DFT results

HSE06@PBE gives Ba2NF [P-3m1] (+3% (0001) biaxial strain) a calculated minimum vertical band gap of 2.619 eV.
PBE gives InGa2P2As [Imm2] a unit-cell parameter a of 4.032 Å, a b of 12.18 Å, a cell length c of 5.743 Å, a density of 4.606 g/cm3 and a nearest-neighbor distance averaged over all atoms of 2.435 Å.
SCAN gives AgAlSSe [Cc] (remark: doubtful: it includes the strain energy of another functional's geometry) a formation energy from the elements of -0.82 eV atom⁻¹.
Experimentally, HfO2 (phase not stated) has a band gap of 5.8 eV. LDA (VWN) predicts that rutile hafnium oxide [P4_2/mnm] has a calculated bandgap of 3.82 eV.
RPBE predicts that LiAg2 [P-62m] (uniaxial strain ε = -3.6% along [1-100]) has a mean atomic volume of 16.9 Å^3/atom.
When YNi2B2C (I4/mmm) at ambient pressure is measured, the plasma energy is 4.25 eV (reflectance and EELS) and the plasma energy is 4.25 eV (by reflectance and electron energy loss). PBE gives YNi2B2C (yttrium nickel borocarbide) [I4/mmm] (external pressure of 9 GPa) a density of states within about 0.2 eV of the Fermi energy of 0.450 states/eV per atom, a Drude plasma energy ħω_p averaged over directions of 4.608 eV, a ħω_p,ab of 4.843 eV, an ωp ∥ c of 4.097 eV, a ρ × λ (directional average) of 10.22 10⁻¹⁶ Ω m² and an in-plane ρ0 × λ (⊥ c) of 9.273 10⁻¹⁶ Ω m².
HSE06 predicts that ScAlO3 (scandium aluminate) [R32] (+0.75% (10-10) biaxial strain) (remark: doubtful: the step to a band edge, which was taken from another method's bands, may not hold here) has a calculated bandgap of 6.32 eV.
LDA gives ordered Zr0.5Ti0.5Si [Pmc2_1] a density of states within about 0.2 eV of the Fermi energy of 0.311 states/eV per atom.
PBE predicts that a nanosheet of Cu2MnBr6 (remark: doubtful: the gap is so narrow that the bands may be crossed or inverted) has a calculated bandgap of 0.12 eV.
r2SCAN gives La2Si2O7 (lanthanum disilicate) [P2_1/m] an ε(0) of 10.8.
PBEsol predicts that rutile GeO2 [P42/mnm] (+1.5% uniaxial strain along [001]) has a mean strain normal to the load axis of -0.530 %.
LDA gives Cd2Mn2SeTe3 [Cm] (+3% (001) biaxial strain) a highest spin magnetic moment among all atomic sites of 4.739 μB.
LDA (VWN) predicts that a nanosheet of GeSe2 (germanium diselenide) (at the lattice parameters of HfSe2) (remark: doubtful: the gap is so narrow that the bands may be crossed or inverted) has a calculated minimum vertical band gap of 0.392 eV.
PET-OMat-S (machine-learned potential) gives HfZrCu2Si4 [P4mm] a compression modulus of 128 GPa.
As measured, SiO2 (alpha, P3121) has a formation enthalpy of -910.94 kJ/mol (298 K). vdW-DF-C09 predicts that β-quartz silica (remark: doubtful: it includes the strain energy of another functional's geometry) has a formation energy from the elements of -2.73 eV atom⁻¹.
PBE predicts that SnWO5 [Pm] (external pressure of 12 GPa) has a mean atomic volume of 12.6 Å^3/atom.
PBEsol predicts that VO2 (vanadium dioxide) [I4/m] (remark: doubtful: differences from other cells or methods may come from unequal k-meshes, smearings or other settings) has a spin polarization P close to the Fermi level of 94.96 %.
GFN1-xTB (tight binding) gives AlB7N8 [Imm2] (external pressure of 3 GPa) a mean atomic volume of 9.1 Å^3/atom.
PBE+D3(BJ) gives InGaSe2 [P-6m2] a formation energy from the elements of -0.51 eV atom⁻¹.
r2SCAN gives SbNbTe4 [Imma] a mean atomic volume of 33.1 Å^3/atom.
r2SCAN predicts that Al4C2Si [R3m] has a density of states within about 0.2 eV of the Fermi energy of 0.377 states/eV per atom.
Experiment gives AuY (Pm-3m) a volume of 22.54 Å³/atom (diffraction). PBE gives CsCl-type AuY a mean atomic volume of 23.4 Å^3/atom.
LDA gives Sc5InN6 [C2/m] (+0.5% (001) biaxial strain) a calculated minimum vertical band gap of 0.879 eV.
PBE gives Ga3Al3As5P [P3m1] a mean atomic volume of 23.2 Å^3/atom.